Crystal & Symmetry & System & Theory & Cell volume per atom [Å³/atom] & experimental value \\
\hline
orthorhombic intermetallic TiAu$_{3}$ & Pmmn & - & GGA-PBEsol & 16.7 & - \\
triclinic In$_{7}$N$_{3}$Sb$_{2}$As$_{2}$ & P1 & at 1 gigapascals & r²SCAN & 23.0 & - \\
tetragonal LiAg$_{2}$PS$_{4}$ & I$\bar{4}$2m & - & r2SCAN+D3(BJ) & 20.7 & - \\
orthorhombic NbNiGe (niobium nickel germanide) & Pnma & biaxial ε$_{∥}$ = -1%, (001) plane & PET-MAD-S 1.6 (machine-learned potential) & 14.0 & - \\
orthorhombic V$_{2}$Ga$_{3}$Si (vanadium gallium silicide) & Fdd2 & - & SevenNet-0 (machine-learned potential) & 15.7 & - \\
Sr2CrSbO6 & C2/m & spins parallel & r²SCAN & 12.3 & - \\
hawleyite (CdS) & - & - & r²SCAN & 25.5 & volume 24.81 Å³/atom (diffraction) \\
monoclinic intermetallic Sr$_{4}$Ni$_{3}$PdIn$_{4}$ & Pm & biaxial ε$_{∥}$ = +1%, (010) plane & r²SCAN & 23.9 & - \\
tetragonal AuTaF$_{6}$ (gold tantalum fluoride) & P4$_{2}$/mcm & - & r2SCAN0+SOC & 15.1 & - \\
rhombohedral Al$_{5}$NPAs$_{3}$ & R3m & at 3 gigapascals & optPBE-vdW & 19.7 & - \\
C18H10Cl2Sb2 & P21/c & - & r2SCAN+D3(BJ) & 13.3 & - \\
tetragonal K$_{2}$SiBr$_{6}$ & I4/m & - & PET-OMat-S+D3(BJ) (machine-learned potential) & 29.7 & - \\
NbV3Rh12 & Im-3m & - & PET-MAD-S 1.6 (machine-learned potential) & 13.7 & - \\
Mn3FePd4 & P2/m & -0.5% biaxial strain in the (001) plane & PET-OMat-S (machine-learned potential) & 14.7 & - \\
rhombohedral intermetallic Cu$_{2}$Al$_{5}$ & R$\bar{3}$m & - & SevenNet-l3i5 (machine-learned potential) & 14.7 & - \\
monoclinic C$_{4}$H$_{16}$Cl$_{4}$FeN$_{2}$ & P2$_{1}$/c & at 2 gigapascals & r2SCAN+rVV10 & 9.7 & C4H16Cl4FeN2 (P21/c) at ambient pressure: volume 11.92 Å³/atom (173 K, diffraction) \\
trigonal intermetallic Fe$_{2}$Ni & P$\bar{3}$m1 & - & PET-OMat-S (machine-learned potential) & 11.4 & - \\
trigonal Bi$_{2}$Se$_{3}$ (bismuth selenide) & P31c & biaxial ε$_{∥}$ = +2%, (10$\bar{1}$0) plane & PET-MAD-S 1.6 (machine-learned potential) & 31.8 & unstrained Bi2Se3 (R-3m): volume 28.38 Å³/atom (diffraction) \\
rhombohedral intermetallic Sc$_{2}$Ir$_{3}$Pb$_{2}$ & R3m & - & HSE & 19.0 & - \\
hcp Pd & - & - & MEAM (force field) & 14.7 & Pd (Fm-3m): volume 14.75 Å³/atom (diffraction) \\
orthorhombic WO$_{3}$ (tungsten oxide) & Pbcn & at 4 gigapascals & r²SCAN & 12.7 & WO3 (P21/c) at ambient pressure: volume 13.22 Å³/atom (diffraction) \\
rhombohedral intermetallic Sr$_{3}$Bi$_{2}$ & R$\bar{3}$c & - & MACE-MPA-0 (machine-learned potential) & 46.4 & - \\
trigonal RaMnWO$_{6}$ (radium manganese tungsten oxide) & P312 & at 6 gigapascals & HSE & 14.1 & - \\
monoclinic ordered Mg$_{0.75}$Zn$_{0.25}$S$_{0.75}$Te$_{0.25}$ & Pm & - & PBEsol+D3(BJ) & 23.7 & - \\